Computed values

formula  symmetry  case  functional  remark  result  expt.
MgTl2As2  R-3m  on the lattice of MgAl2As2  PET-MAD-S 1.6 (machine-learned potential)  without LO-TO splitting  highest phonon wavenumber at q = 0 (without LO–TO splitting) 278 cm⁻¹  -
LuGaO3  P63/mmc  [0001], [11-20] shear strain component = +0.75%  SevenNet-l3i5 (machine-learned potential)  -  strain energy per atom 0.225 meV atom⁻¹; stress in shear 0.791 GPa  -
Li2BiCl5  I4/m  -  AM05  -  mean atomic volume 25 Å^3/atom  -
ordered Mg0.25Cd0.5Zn0.25Te  Pm  under an applied pressure of 1.5 GPa  r²SCAN  -  mh* (harmonic average over directions) 0.282 m_e  -
high tridymite (silica)  -  +2.4% biaxial strain parallel to (0001)  PBE0@PBE  -  calculated Eg^dir 7.730 eV  unstrained SiO2 (P42/mnm): optical gap 8.75 eV (single crystal, 290 K, optical absorption threshold)
ordered In0.5Ga1.5O3  Cm  uniaxial strain ε = +2.25% along [010]  GGA-PBE  -  unit cell dimension a 12.65 Å; unit-cell parameter b 3.249 Å; lattice constant c 6.005 Å; crystal density 5.799 g cm⁻³; mean nearest-neighbour distance 1.913 Å; minimum distance from O to its nearest neighbors 1.844 Å  -
Ag2Al3  P-3m1  -  GGA-PBE  -  softest optical mode frequency at q = 0 (negative if unstable) 59.27 cm⁻¹  -
CdHgZnTe3  Cm  -  GGA-PBE  -  formation energy -0.4 eV per atom  -
rutile-type ZrO2  P42/mnm  -  GGA-PBEsol  without LO-TO splitting  highest phonon wavenumber at q = 0 (without LO–TO splitting) 769 cm⁻¹  ZrO2 (monoclinic, P21/c): highest zone-centre phonon 757 cm⁻¹ (highest Raman-active mode, Raman spectroscopy)
MgZnO2  R-3m  -4.5% biaxial strain in the (0001) plane  GGA-PBEsol  -  mean atomic volume 9 Å^3/atom  -
ordered InTe0.25Se0.625S0.125  -  two-dimensional crystal, uniaxial strain of -3% in the sheet plane, transverse to the shortest primitive vector  HSE06@PBE  -  ionization potential (IP) 6.3 eV  -
GeSnO4  Cmmm  -  GGA-PBEsol  -  softest optical mode frequency at q = 0 (negative if unstable) 116.3 cm⁻¹  -